- TiSi3C4 (R3m): rev-vdW-DF2 (remark: doubtful: it includes the strain energy of another functional's geometry) formation energy -0.20 eV per atom
- tetragonal rutile tin dioxide, applied [100]–[001] shear of +3%: TASK theoretical band gap 2.59 eV [experimental value: unstrained SnO2 (P42/mnm): band gap 3.6 eV (300 K, optical)]
- LiCo₂GaO₄ (No. 121): DFT-PBEsol net magnetic moment 0.00 μB per atom
- TaNbCo₃Cu (No. 160): SevenNet-l3i5 (machine-learned potential) formation energy -0.13 eV per atom